First-principles data

* B2 ZrRu (Pm-3m): RPBE (remark: without LO-TO splitting) highest optical phonon frequency at Γ 176 cm-1
* δ′-NbN (P6_3/mmc, no. 194): AM05 atomic volume 10.4 Å³/atom; vs lab value: volume 10.55 Å³/atom (diffraction)
* TiVCN (P3m1): GGA-PBEsol (remark: without LO-TO splitting) highest optical phonon frequency at Γ 704 cm-1
* WTa3 (P4/mmm): GGA-PBE N(E) within ~0.2 eV of E_F 1.047 states/eV per atom, mean magnitude of the group velocity on the Fermi surface 5.715 10⁵ m/s
* Ag (Fm-3m), -3% biaxial strain in the (001) plane: SCC-DFTB (tight binding) atomic volume 19.1 Å³/atom; vs lab value: unstrained Ag (Fm-3m): volume 17.05 Å³/atom (293 K, diffraction)
* Ru: DFT-LDA bulk modulus B 373 GPa; vs lab value: bulk modulus 320 GPa
* chalcopyrite ZnSnAs2: GGA-PBEsol calculated VBM–CBM gap 0.00 eV; vs lab value: band gap 0.7 eV (polycrystal, thermal gap from Arrhenius slope of high-temperature conductivity)
* B3 N2 P1 (Imm2, no. 44): PBE+D3(BJ) atomic volume 7.7 Å³/atom